Formula; Symmetry; Case; Theory; Bulk modulus B [GPa]; experiment
triclinic HfTi3Se8; P1; -; PBEsol; 64; -
monoclinic Mg3HfZr5N3; Cm; -; PET-OMAD-S (machine-learned potential); 95; -
orthorhombic MgPd5; Cmmm; -; PET-MAD-S 1.6 (machine-learned potential); 140; -
tetragonal CaSc2Pt3; P4/mmm; -; HSE06; 101; -
rhombohedral Sr2BiSbO6; R-3; -; SevenNet-l3i5 (machine-learned potential); 119; -
tetragonal ScPt5Al2; I4/mmm; -; PET-OMat-S (machine-learned potential); 188; -
orthorhombic Li2HgSiSe2Te2; Fmm2; -; PET-MAD-S 1.6 (machine-learned potential); 31; -
MoAs2; C2/m; at 10 GPa; PET-OMAD-S (machine-learned potential); 192; -
BaSi2; P4332; -; r2SCAN; 57; BaSi2 (Pnma): bulk modulus = 27.9 GPa
tetragonal MgCd4Te5; I-4m2; -; r2SCAN; 40; -
hexagonal ZrCuAl; P63/mmc; -; PBEsol; 126; -
VMo2AlN4; P3m1; -; PET-OMAD-S (machine-learned potential); 236; -
orthorhombic V5Fe2Ru; Cmmm; -; PET-OMat-S (machine-learned potential); 202; -
SrMgAl4; P6/mmm; -; rVV10; 45; -
rhombohedral BaTaN2; R-3m; -; HSE06; 180; -
Ba2AuSb; Amm2; -; PET-OMat-S (machine-learned potential); 27; -